Computed values

tetradymite (Bi₂Te₂S)
functional: an optimally tuned hybrid (PBE-based)
tuned share of exact exchange at short range: 21.9 %
spread of the Wannier function that it's tuned on: 4.75 Å²

YCo2B2C (I4/mmm)
functional: DFT-PBEsol
density: 6.39 g/cm³
energy above competing phases: 45 meV/atom
states at Fermi level: 0.62 per eV per atom

pyrochlore Sm₂Ti₂O₇
functional: r2SCAN, harmonic
lowest optical phonon at Γ (negative if imaginary) by r2SCAN: -36 cm⁻¹
highest phonon at Γ without the LO shift by r2SCAN: 757 cm⁻¹
lowest phonon among the waves that double the cell (negative if imaginary) by r2SCAN: -33 cm⁻¹
most imaginary phonon (negative, or 0 if there is none) by r2SCAN: -36 cm⁻¹
top of the phonon spectrum by r2SCAN: 784 cm⁻¹

In4 K1 Na8 (I4/mmm, No. 139)
functional: DFT-r2SCAN
shear modulus: 9 GPa
Young's modulus: 22 GPa

Al6 Co1 (Cmcm, No. 63), (201)-oriented surface, nonmagnetic calculation
functional: DFT-PBEsol
surface energy: 1.1 J/m2

Cu2 La3 (R3̄, No. 148), (31̄2̄1)-oriented surface
functional: DFT-r2SCAN
work function: 3.0 eV

MgCd4O5 (P-6m2), (0001) surface
functional: DFT-r2SCAN
surface energy: 0.6 J/m2

Ge6 Rh7 Zr4 (Im3̄m, No. 229)
functional: linear response in r2SCAN
electron-phonon coupling λ: 0.34

chalcopyrite ZnSiAs₂ (I4̄2d, No. 122)
functional: DFT-r2SCAN
lattice thermal conductivity along a at 300 K by the Boltzmann equation in r2SCAN: 22.56 W/(m K)
lattice thermal conductivity along b at 300 K by the Boltzmann equation in r2SCAN: 22.56 W/(m K)
lattice thermal conductivity along c at 300 K by the Boltzmann equation in r2SCAN: 20.90 W/(m K)
free path beyond which half of the heat is carried at 300 K by the Boltzmann equation in r2SCAN: 255.8 nm
mean lattice thermal conductivity with one isotope of each element at 300 K by the Boltzmann equation in r2SCAN: 22.89 W/(m K)
share of the heat-carrying phonons' scattering that is by four-phonon collisions in r2SCAN at 300 K: 9.5 %
experiment: thermal conductivity = 0.14 W/(cm K) (300 K), thermal conductivity = 14 W/(m K) (300 K)

Ag3 Ga1 (P6̄m2, No. 187)
functional: DFT-r2SCAN
density: 9.57 g/cm³
energy above competing phases: 24 meV/atom
cohesive energy: 2.85 eV/atom
states at Fermi level: 0.23 per eV per atom

Al1 Ge1 Te3 (R3̄, No. 148)
functional: r2SCAN+rVV10
volume: 30 Å³/atom

MnVO4 (Imma)
functional: r2SCAN+U+rVV10
bulk modulus: 138 GPa